DFT results

Compound; Symmetry; Case; Method; Remark; Result; measured
rhombohedral tin silicide SnSi7; #146; (0001)-plane biaxial strain: +4.5%; DFT (PBEsol); -; mean atomic volume 20.4 A^3/atom; -
orthorhombic Zn3S2Se; #36; -; HSEsol; -; calculated minimum direct band gap 2.958 eV; -
rhombohedral sodium lithium bismuth bromide NaLi2BiBr6; #148; (0001)-plane biaxial strain: +2.25%; HISS+SOC; -; calculated bandgap 3.51 eV; -
hexagonal GeCu3; #194; -; MACE-MPA-0 (machine-learned potential); -; mean atomic volume 12.9 A^3/atom; -
cubic intermetallic V6PtCd; #200; -; DFT-LDA; -; mean atomic volume 13.5 A^3/atom; -
RbYRuH6; F-43m; -; N12; -; heat of formation -0.16 eV/atom; -
Rb2MnCl5Br; I4mm; -; optB88-vdW; doubtful: it includes the strain energy of another functional's geometry; heat of formation -1.67 eV/atom; -
CoCN2; P63/mmc; -1% biaxial strain in the (0001) plane; r2SCAN meta-GGA; -; mean atomic volume 8.7 A^3/atom; -
trigonal ZrSn2SSe5; #156; -; rVV10; -; "elastic stiffness coefficient c13 15.61 GPa; elastic stiffness coefficient c33 35.51 GPa; elastic stiffness coefficient c44 8.04 GPa; VRH Poisson's ratio 0.276"; -
tetragonal aluminum monoxycarbide; #122; -; r2SCAN meta-GGA; -; mean atomic volume 11.1 A^3/atom; -
monoclinic Ag2CdSnSeSTe2; #8; -; r2SCAN meta-GGA; -; average of the 4 shortest interatomic distances from the Ag site 2.694 Å; -
rhombohedral manganese platinum fluoride MnPtF6; #148; -; HSE06 hybrid DFT; -; "lattice parameter along the a axis 5.315 Å; c 14.00 Å; density 5.295 g/cm3; mean NN distance 1.955 Å; shortest bond length from Pt to its first coordination sphere 1.934 Å; maximum first-shell bond length around platinum 1.934 Å"; a = 5.09, c = 14.23 Å (diffraction), density 5.64 g/cm³ (LiSbF6 type, powder)